Computed values

optB86b-vdW run on Tl2P2S6 [Immm, #71] finished: mean atomic volume = 24 Å³/atom; vs measured: volume 24.65 Å³/atom (diffraction)
rev-vdW-DF2 run on CsICl4 [I4/mcm, #140] finished: mean atomic volume = 37 Å³/atom
DFT (r2SCAN) run on PtGa4 [Im-3m, #229] finished: mean atomic volume = 20 Å³/atom
r2SCAN+rVV10 run on NaLi2TlCl6 [C2/m, #12] finished: mean atomic volume = 23 Å³/atom
r2SCAN+D4 run on SbOCl [Ama2, #40] finished: mean atomic volume = 23 Å³/atom; vs measured: SbOCl (P21/c): volume 22.66 Å³/atom (diffraction)
BEEF-vdW run on SrAuSi [P-6m2, #187] finished: mean atomic volume = 25 Å³/atom
DFT (r2SCAN) run on SrGaH [R-3m, #166] finished: mean atomic volume = 21 Å³/atom
DFT (r2SCAN) run on LiScMgSb2 [P3m1, #156] finished: mean atomic volume = 25 Å³/atom